Compound  Space group  System  Theory  Remark  Result  experiment
Hf₃TiC₄  No. 65  shear strain of +4.5% between the [010] and [100] directions  PET-MAD-S 1.6 (machine-learned potential)  -  strain energy 12.43 meV atom⁻¹; shear component of the stress tensor 7.462 GPa  -
KTaO₃ (KTO)  No. 221  -  HSE06  -  calculated Eg 3.5 eV  band gap = 3.4 eV
SiP₂O₇ (silicon pyrophosphate)  No. 176  -  r2SCAN  -  heat of formation -2.6 eV atom⁻¹  -
GaAlO₃  No. 161  -  HSE06@PBE  -  calculated Eg 5.7 eV  GaAlO3 (alloy, R-3c): band gap = 6.45 eV (film, XPS energy-loss onset)
Zr₃Si₃N₈  No. 6  -  MACE-MPA-0+D3(BJ) (machine-learned potential)  without LO-TO splitting  highest-frequency Γ mode without LO–TO splitting 792 cm⁻¹  -
Ge₂CO₂  -  2D form, -1.5% in-plane biaxial strain  PET-MAD-S 1.6 (machine-learned potential)  without LO-TO splitting  highest-frequency Γ mode without LO–TO splitting 866 cm⁻¹  -
Hf2TiCN2  Imm2  -  r2SCAN  -  longest N bond length in the first coordination shell 2.268 Å  -
rock-salt TiN  Fm-3m  -  PBE  -  B0 276 GPa  bulk modulus = 318 GPa (rock-salt)
GaAlN2  P3m1  -  SevenNet-0 (machine-learned potential)  -  cell volume per atom 11 Å³/atom  -
Be4ReGa  F-43m  -  LDA  -  DOS within ~0.2 eV of EF 0.544 states/eV per atom  -
Mn2Au  Cmcm  -  PBEsol  -  cell volume per atom 14 Å³/atom  Mn2Au (I4/mmm): volume = 15.76 Å³/atom (diffraction)
In3GaS6  R3  -  PBE  -  cell volume per atom 22 Å³/atom  -